Calculated properties

formula	space group	system	measured	functional	remark	result
triclinic Hf₇NiO₁₆	P1, No. 1	nonmagnetic calculation	-	r²SCAN	-	formation energy -3.37 eV per atom
orthorhombic GaMo₂B₂	Pmmn, No. 59	-	-	revTPSS	-	density 8.57 g/cm³; states at Fermi level 0.24 per eV per atom
monoclinic GaAg₂O₃	C2/m, No. 12	-	-	r²SCAN	-	shear modulus 38 GPa; Young's modulus 104 GPa
MgCdAs4	F222	-	-	DD-r2SCANH with spin-orbit coupling	-	calculated band gap 1.56 eV
tetragonal MgAgPS₄	I4̄, No. 82	-	-	a hybrid's calculation of manganese's light (HSE06 ΔSCF on r2SCAN+U's structure, scaled to measurement)	-	energy of Mn²⁺'s emission 1.68 eV
monoclinic Co₁₆CP₁₅	Cm, No. 8	-	-	GGA-PBEsol	-	volume 10.9 Å³ per atom
orthorhombic Al₂ScLuO₆(210) surface	Pmc2₁, No. 26	-	-	r²SCAN	-	surface energy 1.88 J/m²
triclinic MoAs₂Se(001) surface	P1̄, No. 2	-	-	r2SCAN+rVV10	-	work function 4.65 eV
W4Ga2C3	P-6m2	-	-	r²SCAN	-	formation energy -0.06 eV per atom
orthorhombic IrSr₂LiO₆	Cmc2₁, No. 36	-	-	r²SCAN	the crystal is unstable	energy to give off O2 -0.11 eV per molecule
TiVO4	P42/m	-	-	r²SCAN	-	formation energy -2.90 eV per atom
ScGa2	Imma	-	-	r²SCAN	-	formation energy -0.62 eV per atom
cubic LiNa₃F₄	Pm3̄m, No. 221	-	-	HSEsol	-	volume 11.2 Å³ per atom
tetragonal Cs₅As₃O₁₀	P4₁2₁2, No. 92	-	-	HSE	-	calculated least direct gap 5.38 eV
rhombohedral VMg₄O₅	R3̄m, No. 166	-	-	r²SCAN	-	largest atomic moment 2.09 μB; magnetisation 0.00 T; lead of parallel spins over the best other order -368 meV per magnetic atom
Ru2AlSi2	I4/mmm	-	-	r²SCAN	-	net magnetic moment 0.20 μB per atom
tetragonal scheelite VBiO₄	-	-	VBiO4 (Pbcn): volume 13.46 Å³/atom (diffraction)	r²SCAN	-	volume 12.7 Å³ per atom
Zn2Be4SeS5	P1	-	-	derived from a search for surface states (r2SCAN+rVV10)	may differ on a face or cut of like energy	share of the crystal's semilocal gap that the face keeps 96 %
monoclinic DySrCsSe₃	P2₁/c, No. 14	-	-	HSE	4f levels left out	calculated band gap 2.98 eV
rhombohedral SnBe₆Zn₆CuS₁₄	R3, No. 146	-	-	r2SCANh	-	volume 17.7 Å³ per atom
Li3Sc5Co4	P4/mmm	-	-	r²SCAN	-	shear modulus 32 GPa; Young's modulus 76 GPa
cubic Ga₃Ni₃Ge₄(321) surface	Im3̄m, No. 229	nonmagnetic calculation	-	r²SCAN	-	work function 4.57 eV
monoclinic Lu₄Na₂Si₈PN₁₇	Cm, No. 8	-	-	DD-r2SCANH with spin-orbit coupling	-	excess of the least direct gap over the band gap by DD-r2SCANH 0.78 eV
monoclinic LiSi₈As₃	P2₁/m, No. 11	-	-	r²SCAN	-	volume 21.8 Å³ per atom